Benchmark for brucite-type Mn(OH)2

Volume. Measurements give 8.20 Å³/atom (300 K, diffraction). Calculations give 8.97 Å³/atom with r²SCAN+U, 8.87 Å³/atom with r2SCAN meta-GGA, 8.75 Å³/atom with r²SCAN+U+rVV10 and 8.65 Å³/atom with r²SCAN+rVV10.

Bulk modulus. Measurements give 41 GPa (powder, neutron diffraction under pressure). Calculations give 58 GPa with r²SCAN+rVV10, 50 GPa with r²SCAN+U, 50 GPa with r2SCAN meta-GGA and 58 GPa with r²SCAN+U+rVV10.

Density. In the lab it is 3258 kg/m³, or 3.258 g/cm³ (trigonal, 286 K), 3.3 g/cm³ (pyrochroite), 3.26 g/cm³ and 3.25 g/cm³ (pyrochroite). Calculations give 3.41 g/cm³ with r²SCAN+rVV10, 3.38 g/cm³ with r²SCAN+U+rVV10, 3.33 g/cm³ with r2SCAN meta-GGA and 3.29 g/cm³ with r²SCAN+U.